Simulation summary

[HISS] In2Au5Sb2 (P-3m1): computed VBM–CBM gap = 0.00 eV
[HSE] κ-Mo4Zr9O3: C33 = 319.5 GPa, C44 = 75.67 GPa, Poisson's ratio (Hill) = 0.299
[BLYP] Ca2PtZn3Ga4 (P-4m2), neutral Pt-on-Ga antisite (site 2 of 3), 30-atom cell, from the pure elements (remark: doubtful: it includes the strain energy of another functional's geometry): E_f = -1.36 eV
[GGA-PBEsol] CrAuTe2 (R-3m), (10-10)-oriented surface, 4.6 Å film: average distance from each atom to its closest neighbor = 2.599 Å, film thickness measured between the outermost atomic centers = 3.985 Å, shortest interatomic distance = 2.559 Å
[GGA-PBEsol] CeRu4P12 (Im-3), neutral P-on-Ru antisite, 34-atom cell: average outward displacement of the defect's nearest neighbors = 0.080 Å, maximum host-atom displacement Δr_max = 0.126 Å
[GW (G0W0 from r2SCAN)] β-indium monoselenide (P63/mmc): computed maximum gap around the Fermi energy = 1.444 eV, computed E_LUMO − E_HOMO = 1.444 eV [lab value: band gap 1.34 eV (single crystal, 17 K, optical absorption edge)]
[HSE] RuMo2Te4 (P1), neutral Ru vacancy (site 2 of 2), 28-atom cell: computed E_LUMO − E_HOMO = 0.067 eV
[N12] PtCo2 (I41/amd), (001)-oriented surface, 11.0 Å film: computed VBM–CBM gap = 0.00 eV
[DD-r2SCANH] CrInO3 (R-3), neutral In antisite on the Cr site, 40-atom cell: computed maximum gap around the Fermi energy = 3.646 eV, computed E_LUMO − E_HOMO = 3.646 eV, net spin magnetic moment per cell = 21 Bohr magnetons, maximum atom-resolved spin moment = 2.899 Bohr magnetons
[r²SCAN] BiLaTe (P4/nmm), I-on-Te substitution, 1 in 8: lattice parameter a = 4.519 Å, c = 9.749 Å, mean dopant-site bond length (CN = 5) = 3.396 Å, lattice volume change on a per-atom basis = 0.429 %
[HSE] ZnCuY2As2O2 (P-4m2), Al-on-Zn substitution, 1 in 4: substitutional energy = -0.95 eV
[SevenNet-l3i5 (machine-learned potential)] GaAlZnSe2S2 (P222): elastic-constant Debye temperature TD = 293.2 K